Within r²SCAN, N substituting for Ge (next to 3 Ge and 1 Sn) in Sn4SiGe5 in R3m (6.67% N) is found to have an a-axis lattice constant of 4.204 Å, a c-axis length of 51.95 Å, a mean dopant–neighbour distance over the 4 closest atoms of 2.210 Å and a volumetric strain based on volume per atom of -3.097 %.
Within rev-vdW-DF2, an As dopant on a Te site (As$_{Te}$) (next to 3 Sb) in YGe$_{2}$SbTe$_{5}$ in P3m1 (5% As substitution) is found to have an a-axis lattice constant of 4.238 Å, a mean dopant–neighbour distance over the 3 closest atoms of 2.774 Å and a volumetric strain based on volume per atom of -1.095 %.
Within LDA, NiCo2Ge2 in P3m1 is found to have an a-axis lattice constant of 3.829 Å and a c-axis length of 4.791 Å.
Within PBEsol, Ni$_{2}$TlS$_{2}$ in I4/mmm is found to have an a-axis lattice constant of 3.714 Å and a c-axis length of 12.56 Å. In the lab, it shows a = 3.792 Å (X-ray diffraction).
Within PBEsol, PbSnSSe in R3m is found to have an a-axis lattice constant of 4.191 Å and a c-axis length of 20.51 Å.
Within PBE, Sc$_{3}$In$_{2}$N$_{5}$ in R$\bar{3}$m is found to have an a-axis lattice constant of 3.267 Å and a c-axis length of 39.38 Å.
Within PBEsol, N substituting for O (6-fold site) in Na3In2CoO6 in C2/m (5.56% N) is found to have an a-axis lattice constant of 5.439 Å, a unit-cell parameter b of 9.429 Å, a c-axis length of 5.685 Å, a d$_{avg}$ (doped site to nearest atom) of 1.834 Å and a volumetric strain based on volume per atom of 0.475 %.
Ni$_{8}$GeSi$_{3}$ in Pm was studied in PBE, where its a-axis lattice constant equals 5.078 Å, its unit-cell parameter b equals 3.751 Å, its c-axis length equals 7.121 Å, its ρ$_{calc}$ equals 7.669 g/cm^3, its mean nearest-neighbour distance equals 2.333 Å and its ∠(a, c) of the conventional cell equals 90.30 degrees.
Within r²SCAN+D3(BJ), an As dopant on a Te site (As$_{Te}$) (site 3 of 5) in W$_{2}$Mo$_{2}$Se$_{3}$Te$_{5}$ in Pm (1 of 10 replaced) is found to have an a-axis lattice constant of 6.155 Å, a unit-cell parameter b of 3.397 Å, a c-axis length of 13.48 Å, a mean dopant–neighbour distance over the 3 closest atoms of 2.537 Å and a volumetric strain based on volume per atom of -2.320 %.
A P dopant on a C site (P$_{C}$) in cubic antiperovskite MgCNi$_{3}$ (1 of 8 replaced) was studied in PBEsol, where its a-axis lattice constant equals 3.819 Å, its mean dopant–neighbour distance over the 6 closest atoms equals 2.109 Å and its volumetric strain based on volume per atom equals 3.538 %.
HfTaSe$_{4}$ in C2/m was studied in PBE+D3(BJ), where its a-axis lattice constant equals 13.66 Å, its unit-cell parameter b equals 3.561 Å, its c-axis length equals 6.197 Å, its ρ$_{calc}$ equals 8.338 g/cm^3, its mean nearest-neighbour distance equals 2.613 Å and its ∠(a, c) of the conventional cell equals 116.8 degrees.
Si$_{5}$C in C2/m was studied in PBE, where its a-axis lattice constant equals 18.79 Å, its unit-cell parameter b equals 3.597 Å and its c-axis length equals 6.401 Å.